PBEsol predicts that SrTiO3 in P4mm (remark: without LO-TO splitting) has a highest Γ-point phonon frequency of 543 cm⁻¹. Experiment gives SrTiO3 (cubic perovskite, Pm-3m) a highest zone-centre phonon of 546 cm⁻¹ (earlier experimental reports). TPSS predicts that Ge5Si3 in P3m1 (at 2 GPa) has a computed VBM–CBM gap of 0.4 eV. PBE gives MoReS2Se2 in P-6m2 (+1% (0001) biaxial strain) a density of states within about 0.2 eV of the Fermi energy of 0.561 states/eV per atom. PBEsol predicts that CaAgPO4 in Cmcm has a hole eff. mass (directional harmonic avg.) of 1.477 m₀. PW91 gives Co in Fm-3m (-0.5% uniaxial strain along [110]) a density of states within about 0.2 eV of the Fermi energy of 1.125 states/eV per atom, an average Fermi velocity of 3.792 10⁵ m/s, a spin polarization around the Fermi energy of -73.60 % and a maximum local spin moment of 1.669 μB. When Co (cubic close-packed (fcc), nanocrystalline, Fm-3m) is measured, the ordered moment is 1.8 μB (film, 21.6 nm, for Co, 300 K, SQUID magnetometry). PBEsol gives Si5C3 in P-43m an incompressibility of 165 GPa. optB88-vdW predicts that post-perovskite CaIrO3 has a net magnetization of 0.1 μB per atom. Experiment gives it a saturation moment per atom of 0.008 μB (polycrystal, 5 K, SQUID magnetometry). r2SCAN gives ordered Ta0.5Nb0.5C in P4/mmm a second-order elastic constant C13 of 157.8 GPa, a second-order elastic constant C33 of 670.5 GPa, a second-order elastic constant C44 of 179.4 GPa, a Voigt-Reuss-Hill Poisson ratio ν_VRH of 0.236, a polycrystalline longitudinal sound velocity of 7.397 km s⁻¹ and a transverse elastic wave velocity in the polycrystal of 4.348 km s⁻¹. LDA predicts that GaB3N2P2 in P3m1 has a volume per atom of 10 Å³ per atom. PET-OMat-S (machine-learned potential) predicts that ordered W0.5Mo0.5N in P-3m1 (-2% (0001) biaxial strain) has a strain energy per atom of 18.08 meV/atom and a mean in-plane stress σ∥ (positive = tensile) of -14.73 GPa. r²SCAN+D3(BJ) gives Au2ZnSiSe4 in I-4 (remark: doubtful: it includes the strain energy of another functional's geometry) a formation energy of -0.3 eV per atom. PW91 gives TiFe6Si6 in P6/mmm a computed VBM–CBM gap of 0.0 eV. r2SCAN predicts that Pb2NiSe2Te in P3m1 has a density of states within about 0.2 eV of the Fermi energy of 0.509 states/eV per atom. PET-OMat-S (machine-learned potential) predicts that HfTaNbN3 in P21/m (ε_[100] = -0.8%, uniaxial) has a volume per atom of 11 Å³ per atom. PBE gives BaSrBi6 in P4/mmm (remark: doubtful: it includes the strain energy of another functional's geometry) a formation energy of -0.4 eV per atom. PBE predicts that ordered Sn0.5Ge0.5O2 in P21/c (remark: doubtful) has a static dielectric constant ε0 of 16. HSE06@PBE predicts that spinel Sn3N4 in Fd-3m (at 12 GPa) has a computed direct gap Eg,dir of 2.156 eV. When Sn3N4 (γ, spinel, Fd-3m) at ambient pressure is measured, the band gap is 1.55 eV. PBE+D3(BJ) predicts that PdTaNbS6 in Cm (+2.25% uniaxial strain along [010]) has a largest Ta–ligand distance in the first coordination shell of 2.582 Å and a mean strain normal to the load axis of -0.449 %. PBE gives KLiTaNbO6 in R3 (remark: doubtful: it includes the strain energy of another functional's geometry) a formation energy of -2.6 eV per atom. SevenNet-l3i5+D3(BJ) (machine-learned potential) gives PbSnBr6 in P312 a formation energy of -1.0 eV per atom. HSE06@PBE predicts that CdHg5S6 in C2 has a computed VBM–CBM gap of 2.1 eV. PBEsol gives La2MnAlO6 in P4/mmm a formation energy of -3.1 eV per atom. MACE-MPA-0 (machine-learned potential) predicts that ordered Mg0.5Zn0.5O in R-3m (remark: without LO-TO splitting) has a highest Γ-point phonon frequency of 543 cm⁻¹. r2SCAN gives Sn2GeSi in C222 a volume per atom of 22 Å³ per atom.